rhombohedral lanthanum gallium oxide (R-3c, #167) by the RPA on the volume (on PBEsol's orbitals) → RPA atomic volume 11.81 Å3/atom [observed: volume 11.91 Å³/atom (diffraction)]
LiZnAl3P4 (P-43m, #215) by r²SCANh → total magnetic moment per atom 0.00 Bohr magnetons per atom
Li2Mg5B4N8 (C2, #5) by r²SCAN → atomic volume 13.5 Å3/atom
MgTeO3 (magnesium tellurite) (P1, #1) by r²SCAN+rVV10 → atomic volume 15.2 Å3/atom
KAg2Br3 (Immm) by r²SCAN+rVV10 → mass per unit volume 4.83 g/cm^3, E_compound − E_competing phases 36 meV/atom, E_coh 2.87 eV/atom
HgMoO4 (mercuric molybdate) (C2/c, #15) by GGA-PBE → total magnetic moment per atom 0.00 Bohr magnetons per atom
MgSn (P4/mmm) by r²SCAN → atomic volume 23.5 Å3/atom
Ba2Au(PO4)2 (C2/m, #12) by r²SCAN → atomic volume 16.7 Å3/atom
Co2GeSe3 (P2_1, #4) by r²SCAN → mass per unit volume 7.43 g/cm^3, E_compound − E_competing phases 88 meV/atom, E_coh 3.73 eV/atom, total DOS at the Fermi energy 0.05 per eV per atom
M'-type ytterbium orthotantalate by r²SCAN → bulk modulus B 155 GPa
Ta2W (I4/mmm, #139) by r²SCAN → shear modulus μ 62 GPa, elastic modulus (E) 171 GPa
NiAu2Zn (P4/mmm, #123) by r²SCAN → mass per unit volume 14.67 g/cm^3, E_compound − E_competing phases 21 meV/atom, E_coh 3.36 eV/atom, total DOS at the Fermi energy 0.26 per eV per atom
K2CuMnF6 (Cmmm) by r²SCAN+U → calculated E_gap 0.55 eV
Th2ZrS6 (P-62m) by r²SCAN → shear modulus μ 48 GPa, elastic modulus (E) 128 GPa
Mo3Se4Cl4 (P3m1, #156) by HSE06 → calculated minimum vertical gap between the valence and conduction bands 1.50 eV
SmPtIn (P-62m, #189) by GGA-PBE → mass per unit volume 11.13 g/cm^3, total DOS at the Fermi energy 0.87 per eV per atom
SrCaMgIrO6 (P1, #1) by r²SCAN → total magnetic moment per atom 0.00 Bohr magnetons per atom
TlCl (P-6m2) by r²SCAN → atomic volume 33.1 Å3/atom [observed: TlCl (Pm-3m): volume 29.68 Å³/atom (diffraction)]
TaMoBe4 (F-43m) by r²SCAN → calculated E_gap 0.00 eV
GdLu3S6 (R3, #146) by GGA-PBE → total magnetic moment per atom 0.70 Bohr magnetons per atom
elpasolite Cs2LiLaBr6 (Fm-3m) by r²SCAN → mass per unit volume 4.08 g/cm^3, E_compound − E_competing phases 12 meV/atom, E_coh 3.60 eV/atom [observed: Cs2LiLaBr6 (elpasolite, Fm-3m): density 4.2 g/cm³ (single crystal, Ce-doped)]
calcium-ferrite-type NaCr2O4 by HSE06 → E_g^HSE06 0.21 eV
Be28Al3C14N3 (Imm2, #44) by diffusion Monte Carlo on cohesion (with LDA's fixed nodes, against r²SCAN) → diffusion Monte Carlo correction to the cohesive energy -0.28 eV/atom
ScTa2B2O (Cmmm) by GGA-PBE → bulk modulus B 230 GPa
Ti4WSi3 (I4/mcm) by r²SCAN → shear modulus μ 112.1 GPa, elastic modulus (E) 276 GPa
MgVH4 (P4/mmm, #123) by r²SCAN → atomic volume 7.3 Å3/atom
MgTe (magnesium telluride) (Pm-3n, #223) by GGA-PBE → calculated E_gap 2.14 eV [observed: MgTe (F-43m): band gap 3.6 eV]
EuTaO2N (P4/mmm, #123) by r²SCAN → mass per unit volume 9.64 g/cm^3, E_compound − E_competing phases 78 meV/atom, E_coh 6.72 eV/atom, total DOS at the Fermi energy 0.24 per eV per atom
L21 Cu2MnSn by r²SCAN → mass per unit volume 8.38 g/cm^3, E_compound − E_competing phases 71 meV/atom, E_coh 3.56 eV/atom, total DOS at the Fermi energy 0.25 per eV per atom
NiFe2O4 (NFO) (P-1, #2) by r²SCAN+U → mass per unit volume 5.35 g/cm^3 [observed: NiFe2O4 (spinel, Fd-3m): density 5.38 g/cm³ (298 K)]
BaCrSb (P4/nmm, #129) by r²SCAN+rVV10 → mass per unit volume 5.73 g/cm^3, E_coh 3.63 eV/atom, total DOS at the Fermi energy 0.037 per eV per atom
CoO (cobalt monoxide) (P4_2/mmc, #131) by r²SCAN+U → calculated E_gap 1.34 eV